First-principles data

GGA-PBEsol predicts that Sc3Al2GaN6 in C2/m (remark: doubtful) has an ε(0) of 76.5.
GGA-PBEsol predicts that cubic SrCl2 has an ε(0) of 7.8. When it is measured, the static permittivity is 9.19 (298 K).
GGA-PBEsol gives ordered Ge0.5Si2.5N4 in No. 166 (ε_biax = -3% in the (0001) plane) an ε(0) of 12.4.
GGA-PBEsol gives CdBaC2O6 in No. 166 an ε(0) of 13.2.
GGA-PBEsol gives ordered Sn0.5Si0.5O2 in No. 65 an ε(0) of 12.9.
GGA-PBEsol gives 4H-SiC (ε_biax = -1% in the (11-20) plane) an ε(0) of 10.5. In experiments on unstrained SiC (4H, P63mc), the static permittivity is 10.
GGA-PBEsol predicts that LaLuO3 in P3m1 has an ε(0) of 21.2. In the lab, LaLuO3 (perovskite, Pnma) shows a static permittivity of 22 (single crystal).
GGA-PBEsol gives ordered MgS0.5Se0.5 in No. 156 (under uniaxial strain of +1% in the [0001] direction) an ε(0) of 7.1.
GGA-PBE predicts that Cs2Te in No. 225 has an ε(0) of 6.5.
GGA-PBEsol gives LiBO2 in No. 14 (under 2 GPa) an ε(0) of 5.5.
GGA-PBE predicts that fluorite TiO2 in Fm-3m (at 6 GPa) has an ε(0) of 1340.4. Experiment gives TiO2 (rutile, P42/mnm) at ambient pressure a static permittivity of 100 (298 K).
GGA-PBEsol predicts that α-quartz SiO2 (ε_biax = -2.4% in the (0001) plane) has an ε(0) of 4.8. Measurements on unstrained SiO2 (quartz, P3121) find a static permittivity of 4.52.
GGA-PBEsol gives InAlO3 in R32 an ε(0) of 13.1.
GGA-PBE gives HfSiO4 in No. 119 an ε(0) of 27.9. In the lab, HfSiO4 (amorphous) shows a static permittivity of 15.
PBE+D3(BJ) gives CuBr-IV (+2.25% biaxial strain in (001), no Poisson relaxation) (remark: doubtful: a control may not isolate what it is meant to, or may not be quite as described) an ε(0) of 11.7. When unstrained CuBr (zincblende, F-43m) is measured, the static permittivity is 8 (298 K).
GGA-PBEsol gives HfO2 in P42/nmc (remark: doubtful) an ε(0) of 61.4. Experiment gives HfO2 (phase not stated) a static permittivity of 25 (298 K).
LDA predicts that AlSb (+3% biaxial strain in (001), no Poisson relaxation) (remark: doubtful) has an ε(0) of 14.2. Experiment gives unstrained AlSb (zincblende, F-43m) a static permittivity of 11.
GGA-PBE gives PtTiSi in No. 216 (ε_biax = -0.8% in the (001) plane) an ε(0) of 23.3.
LDA gives MgO in No. 136 an ε(0) of 5.5. Measurements on MgO (cubic, Fm-3m) find a static permittivity of 9.65 (298 K).
GGA-PBE gives Ti2N2O in No. 36 an ε(0) of 12.0.
GGA-PBE gives MgCdPb2O4 in Pm an ε(0) of 11.5.
GGA-PBEsol gives hexagonal LaBr3 (+2.4% biaxial strain in (0001), no Poisson relaxation) an ε(0) of 10.1.
GGA-PBE predicts that SnCO4 in No. 82 (ε_biax = +1.2% in the (001) plane) has an ε(0) of 7.7.
GGA-PBE gives MgBaNa2P2O8 in No. 147 (ε_biax = -2.25% in the (0001) plane) an ε(0) of 10.3.
GGA-PBEsol predicts that ordered In0.5Al0.5P in No. 156 (using the GaAlP2 cell parameters) has an ε(0) of 11.0.
GGA-PBE gives Li3Sb in Fm-3m (-2.4% biaxial strain in the (111) plane) an ε(0) of 20.4.
GGA-PBEsol predicts that Mg3ZnO4 in Pm-3m has an ε(0) of 12.7.
GGA-PBEsol gives ordered In0.5Al0.5N in No. 156 (under uniaxial strain of +0.5% in the [0001] direction) (remark: doubtful) an ε(0) of 11.0.
GGA-PBEsol gives Zn2CdS2Se in No. 119 (under uniaxial strain of +2% in the [100] direction) (remark: doubtful) an ε(0) of 10.0.
GGA-PBE gives vacancy-ordered double perovskite HfCs2Cl6 (using the Cs2GeCl6 cell parameters) an ε(0) of 6.6.
GGA-PBEsol predicts that Sc2O3 in No. 148 has an ε(0) of 18.8. As measured, Sc2O3 (Ia-3) has a static permittivity of 14.
GGA-PBEsol predicts that Zn2Na2CSe in No. 99 (remark: doubtful) has an ε(0) of 23.1.